FeB-type hafnium monosilicide was studied in a learned potential, at 300 K with vibrations, on a structure that the potential relaxed and DFT didn't, where its MLIP atomic volume at 300 K with phonon contributions equals 17.07 Å³ per atom. When it is measured, the volume is 16.97 Å³/atom (diffraction).